Simulation summary

compound; space group; system; theory; remark; result; experimental value
SrFBr; P4/nmm; fixed SrFCl cell; LDA (VWN); -; conduction-band effective mass 0.46 mₑ; -
RuNbO4; Cmmm; +1% isotropic strain within the (001) plane; GGA-PBEsol; -; magnetization M 0.12 Bohr magnetons per atom; -
alpha-calcium; -; -; LDA; -; mean atomic volume 38.2 Å³/atom; volume = 43.93 Å³/atom (298 K, diffraction)
EuZn3Si3; P63/mmc; -; PBE+U; -; mean atomic volume 21.1 Å³/atom; -
SnSSe; -; sheet, on the lattice of PtSSe; PET-OMAD-S (machine-learned potential); without LO-TO splitting; maximum zone-center phonon frequency (no LO-TO splitting) 341 cm-1; -
calcium zirconate; P4mm; -; GGA-PBEsol; doubtful; mh* (harmonic average over directions) 1.596 mₑ; -
Ga2SeS; P-6m2; -; PBE+D3(BJ); -; lowest q = 0 optical phonon frequency ν_opt (minus sign if imaginary) 20.78 cm-1; -
AlBP2; P-62m; -; rev-vdW-DF2; -; "density 2.257 g/cm3; ⟨dNN⟩ 1.984 Å; unit cell dimension a 6.223 Å; first-shell ⟨d⟩ at the P site 1.907 Å"; -
PbSiGe2; P-4m2; -; GGA-PBEsol; -; mean atomic volume 25.8 Å³/atom; -
Sr2ZrTiO6; P4mm; -; MACE-MPA-0 (machine-learned potential); -; mean atomic volume 13.7 Å³/atom; -
MnFe2Co2; Fmmm; -; GGA-PBE; -; mean atomic volume 11.2 Å³/atom; -
iron; I4/mmm; -1% isotropic strain within the (001) plane; r²SCAN; -; mean atomic volume 11.2 Å³/atom; unstrained Fe (Im-3m): volume = 11.64 Å³/atom (10 K, diffraction)
gamma-silicon nitride; -; at 4.5 GPa; HSE06@PBE; -; calculated bandgap 4.81 eV; Si3N4 (Fd-3m) at ambient pressure: band gap = 5.05 eV
merenskyite (palladium ditelluride); -; -; LDA; -; "mean density of states in a window of roughly ±0.2 eV centred on EF 0.478 states/eV per atom; average vF 6.935 10⁵ m/s; orientationally averaged unscreened plasma frequency 5.907 eV; basal-plane Drude plasma energy ħω_p 6.060 eV; c-axis Drude plasma frequency 5.588 eV; (ρλ)_avg over directions 12.28 10⁻¹⁶ Ω m²"; plasma energy = 4.5 eV (in the basal plane, 10 K, infrared reflectivity), plasma energy = 4.5 eV (roughly, in the basal plane, at a low temperature, from the optical conductivity's spectral weight, on a single crystal)
YLuSi2O7; C2; uniaxial [010] strain of +0.75%; MACE-MPA-0 (machine-learned potential); -; "strain energy Es 0.272 meV/atom; axial stress under uniaxial loading (tensile positive) 0.894 GPa"; -
K2PtH4; I4/mmm; uniaxial [100] strain of -1.6%; HSE06@PBE; -; calculated lowest direct band-gap energy E_dir 3.852 eV; -
PdAg2ZnAl4; Amm2; -1.6% isotropic strain within the (010) plane; WC; -; "mean density of states in a window of roughly ±0.2 eV centred on EF 0.225 states/eV per atom; ⟨σ∥⟩ (tension positive) -1.461 GPa"; -
La3Al; Pm-3m; -; LDA; -; mean atomic volume 29.3 Å³/atom; -
InAlSb2; F-43m; -; PET-MAD-S 1.6 (machine-learned potential); -; total energy with respect to the P-4m2-ordered phase 3.965 meV/atom; -
In5AlP3As3; P3m1; [11-20]–[1-100] shear strain: +3.6%; GGA-PBEsol; -; "⟨dNN⟩ 2.531 Å; shortest P nearest-neighbour distance 2.538 Å; d_max from P to its first coordination shell 2.568 Å"; -
YGa4N5; R-3m; -; GGA-PBEsol; -; conduction-band effective mass 0.25 mₑ; -
In2Al3P3As2; R3m; +2.4% isotropic strain within the (0001) plane; SCAN; -; conduction-band effective mass 0.12 mₑ; -
Pt2Pd2GeSi3; Pm; (001) plane strained biaxially by +1%, remaining dimensions unchanged; GGA-PBE; -; "mean density of states in a window of roughly ±0.2 eV centred on EF 0.286 states/eV per atom; strain energy Es 2.940 meV/atom; ⟨σ∥⟩ (tension positive) 3.120 GPa"; -
Cd4MnSe5; R3m; at 4 GPa; GGA-PBEsol; -; mean atomic volume 25.7 Å³/atom; -